crystal; space group; case; functional; remark; result; experiment
C10H24N2NiO6; C2; at 2 GPa; rVV10; -; maximum site-projected spin moment 1.593 μ_B; -
Pt2Zr2MoWS12; C2; -; hybrid DFT (HSE06); -; maximum site-projected spin moment 2.108 μ_B; -
NbVI6; P-31m; -1.5% uniaxial strain along [11-20]; r2SCAN+D3(BJ); -; "maximum site-projected spin moment 2.464 μ_B; strain energy per atom 0.537 meV per atom; uniaxial tensile stress (negative in compression) -0.341 GPa"; -
LuCo; Pm-3m; -; DFT (r2SCAN); -; "maximum site-projected spin moment 1.115 μ_B; relative energy vs. the Cmcm polymorph -104.2 meV per atom"; -
AlRuCrHf; F-43m; spins parallel; DFT (LDA); -; maximum site-projected spin moment 2.617 μ_B; -
Zn2CoMgO6; R3; at 5 GPa; DFT (LDA); -; maximum site-projected spin moment 1.160 μ_B; -
InPt2Cr; P4/mmm; -1.2% biaxial strain in the (001) plane; r2SCANh; -; maximum site-projected spin moment 3.856 μ_B; -
MnFe3Si4; R3; +1.6% biaxial strain in the (0001) plane, other dimensions held; DFT-PBEsol; doubtful: the smearing may have much effect on the result; maximum site-projected spin moment 0.585 μ_B; -
Ni2AgIO6; R3; +1% biaxial strain in the (0001) plane; DFT-PBEsol; not the ground state; "maximum site-projected spin moment 1.542 μ_B; strain energy per atom 1.738 meV per atom; average in-plane stress (σxx + σyy)/2 (tensile > 0) 2.438 GPa"; -
Co2Ir3Al4; Pmmm; spins up-up-down; v2-sregTM; -; maximum site-projected spin moment 2.011 μ_B; -
Cr4AgHgSe8; F-43m; spins parallel; DFT (r2SCAN); -; maximum site-projected spin moment 2.928 μ_B; -
HgMnF6; C2/m; -; r2SCAN+rVV10; -; maximum site-projected spin moment 2.784 μ_B; -
Cd2Mn2SeTe3; P3m1; on the lattice of Cd2Zn2SeTe3; DFT (r2SCAN); -; maximum site-projected spin moment 4.451 μ_B; -
Fe2NbSr3O9; P-3m1; -; hybrid DFT (HSE06); doubtful: differences from other cells or methods may come from unequal k-meshes, smearings or other settings; maximum site-projected spin moment 3.869 μ_B; -
murdochite-type MnMg6O8; -; -1% uniaxial strain along [001]; PBE0-1/3; -; maximum site-projected spin moment 3.039 μ_B; -
Pt2Sn2VS10; P-3m1; -; PBEsol+SOC; -; maximum site-projected spin moment 0.005 μ_B; -
Nb2CuLaO7Cl; P4/mmm; -; hybrid DFT (HSE06); -; maximum site-projected spin moment 0.766 μ_B; -
MnCu2SiS3Se; Cm; at 5 GPa; r2SCAN0; -; maximum site-projected spin moment 4.491 μ_B; -
YGdO4; Cm; on the lattice of LuYO4; TM; -; maximum site-projected spin moment 6.744 μ_B; -
FrCrS2; R-3m; spins up-up-down-down; WC+U; -; "maximum site-projected spin moment 3.013 μ_B; magnetic energy difference ΔE vs. the FM-start calculation 66.86 meV per Cr atom"; -
Mn3WO6; R-3; -; r2SCAN+rVV10; not the ground state; "maximum site-projected spin moment 4.479 μ_B; median optical transition energy 4.737 eV"; Mn3WO6 (Ni3TeO6-type, R3): ordered moment = 4.4 μB (for Mn, 5 K, neutron powder diffraction)
FeCdC2O6; R-3; spins alternating (10-11) planes; DFT-PBEsol; -; maximum site-projected spin moment 3.437 μ_B; -
FeK2FCl4; P4/mmm; -; DFT (r2SCAN); not the ground state; maximum site-projected spin moment 4.106 μ_B; -
Rb2MoOCl5; I4mm; +2% biaxial strain in the (110) plane; DFT-PBEsol; -; "maximum site-projected spin moment 0.806 μ_B; strain energy per atom 1.028 meV per atom; average in-plane stress (σxx + σyy)/2 (tensile > 0) 0.356 GPa"; -
MnLa2CaO6; R-3; -; AM05; -; maximum site-projected spin moment 2.690 μ_B; -
Ga2MoNaF6; Fm-3m; -; DFT-PBEsol; -; maximum site-projected spin moment 2.402 μ_B; -
IrBaK2O4; I-4m2; +1% biaxial strain in the (001) plane; hybrid DFT (HSE06); -; "maximum site-projected spin moment 1.735 μ_B; strain energy per atom 1.461 meV per atom; average in-plane stress (σxx + σyy)/2 (tensile > 0) 1.744 GPa"; -
ZrCuF6; I4/m; -; r2SCAN+D3(BJ); -; "maximum site-projected spin moment 0.821 μ_B; relative energy vs. the P-3 polymorph -112.7 meV per atom"; -
CuNaKRbF6; F-43m; -; PBEsol+SOC; -; "maximum site-projected spin moment 1.075 μ_B; max. abs. orbital moment on a single atom 0.095 μ_B"; -
Ba3FeTa2O9; P-3m1; -3% biaxial strain in the (0001) plane; DFT (r2SCAN); -; "maximum site-projected spin moment 3.668 μ_B; average in-plane stress (σxx + σyy)/2 (tensile > 0) -10.50 GPa"; -
C12H14MnN4O14; P-1; at 1.5 GPa; LDA+U; -; maximum site-projected spin moment 3.894 μ_B; -
MnSr2O3; C2/c; +2% biaxial strain in the (001) plane; HSEsol; not the ground state; maximum site-projected spin moment 4.374 μ_B; -